Computed values

Within r2SCAN+SOC, a B substitutional on C (next to 6 Ti) in TaTi3C2 in R-3m (1 in 8) is found to have a density of states within about 0.4 eV of the Fermi level of 0.648 states/eV per atom.
Within HSE06 hybrid DFT, a neutral B interstitial in Ni6InSn in P-6m2 (24-atom cell) is found to have a density of states within about 0.4 eV of the Fermi level of 0.364 states/eV per atom.
A neutral C interstitial defect in PtRu2Ta in P4/mmm (32-atom cell) was studied in DFT (PBEsol), where its density of states within about 0.4 eV of the Fermi level equals 0.579 states/eV per atom.
A Sb substitutional on Si (site 4 of 8) in Ti5Hf3Si8 in Pm (1 in 16) was studied in DFT (PBEsol), where its density of states within about 0.4 eV of the Fermi level equals 0.397 states/eV per atom.
Within r2SCAN meta-GGA, a Cu substitutional on Pd (site 2 of 3) in Pd12Sr in Immm (1 in 24) is found to have a density of states within about 0.4 eV of the Fermi level of 1.200 states/eV per atom.
Within r2SCAN meta-GGA, a neutral V vacancy in V2AlN in P63/mmc (32-atom cell) is found to have a density of states within about 0.4 eV of the Fermi level of 0.604 states/eV per atom.
Ta4CrMo5C4N6 in Cm (middle pair) was studied in HSE06 hybrid DFT, where its density of states within about 0.4 eV of the Fermi level equals 0.120 states/eV per atom, its spin polarisation near the Fermi level equals 22.53 %, its net spin moment of the cell equals 2.8 μB and its largest spin moment on one atom equals 2.535 μB.
YRh3B2 in P6/mmm was studied in DFT (PBEsol), where its density of states within about 0.4 eV of the Fermi level equals 0.380 states/eV per atom.
A Pb substitutional on In in CsCl-type InRh in Pm-3m (1 in 16) was studied in mBEEF, where its density of states within about 0.4 eV of the Fermi level equals 0.544 states/eV per atom.
Within r2SCAN+rVV10, a neutral Ni-on-P antisite (5-fold site) in Ca2Ni3P4 in P-4m2 (36-atom cell) is found to have a density of states within about 0.4 eV of the Fermi level of 0.521 states/eV per atom.
A neutral vacancy on the N sublattice in BiSnTi4N2 in P-6m2 (32-atom cell) was studied in r2SCAN meta-GGA, where its density of states within about 0.4 eV of the Fermi level equals 0.644 states/eV per atom.
Within DFT (PBEsol), Sn2InPd3 in C2/m is found to have a density of states within about 0.4 eV of the Fermi level of 0.441 states/eV per atom.
Ti3WCu2 in P4/mmm was studied in HSE06 hybrid DFT, where its density of states within about 0.4 eV of the Fermi level equals 0.832 states/eV per atom, its shear modulus (Hill average) equals 47.34 GPa, its Young's modulus (Hill average) equals 128.3 GPa, its elastic constant C11 equals 210.9 GPa, its elastic constant C12 equals 122.2 GPa and its elastic constant C13 equals 127.7 GPa.
Within r2SCAN meta-GGA, a neutral vacancy on the In sublattice (12-fold site) in In4RuY5 in P4/mmm (40-atom cell) is found to have a density of states within about 0.4 eV of the Fermi level of 0.553 states/eV per atom.
Neutral antisite S on the C sublattice in Sc4MgC2S in P-6m2 (32-atom cell) was studied in DFT (PBEsol), where its density of states within about 0.4 eV of the Fermi level equals 0.534 states/eV per atom.
Within r2SCAN meta-GGA, ZnAgHf in I4mm is found to have a density of states within about 0.4 eV of the Fermi level of 0.687 states/eV per atom.
VPd3 in Pm-3m was studied in HSE06 hybrid DFT, where its density of states within about 0.4 eV of the Fermi level equals 0.470 states/eV per atom, its spin polarisation near the Fermi level equals 17.58 % and its largest spin moment on one atom equals 2.082 μB.
Within HSE06 hybrid DFT, a neutral vacancy on the C sublattice (site 3 of 3) in Nb5HfC3N3 in P3m1 (48-atom cell) is found to have a density of states within about 0.4 eV of the Fermi level of 0.258 states/eV per atom.
Sc4SiTe3 in I4/mmm was studied in HSE06 hybrid DFT, where its density of states within about 0.4 eV of the Fermi level equals 0.354 states/eV per atom.
A neutral vacancy on the Y sublattice in CoRuY2Si2 in P-4m2 (24-atom cell) was studied in HSE06 hybrid DFT, where its density of states within about 0.4 eV of the Fermi level equals 0.397 states/eV per atom.
SrCa2Zn2 in C2/m was studied in r2SCAN+SOC, where its density of states within about 0.4 eV of the Fermi level equals 0.804 states/eV per atom.
A neutral vacancy on the O sublattice in BiYbBa2O6 in R-3 (30-atom cell) was studied in DFT (PBEsol), where its density of states within about 0.4 eV of the Fermi level equals 1.710 states/eV per atom.
Fe3Sr2O3S2 in Pbam was studied in r2SCAN meta-GGA, where its density of states within about 0.4 eV of the Fermi level equals 0.258 states/eV per atom, its spin polarisation near the Fermi level equals -87.04 % and its largest spin moment on one atom equals 3.497 μB. As measured, it has an ordered moment of 3.75 μB (for Fe, 2 K, neutron powder diffraction).
Hf3Co2Ga4 in P3 was studied in BEEF-vdW, where its density of states within about 0.4 eV of the Fermi level equals 0.515 states/eV per atom.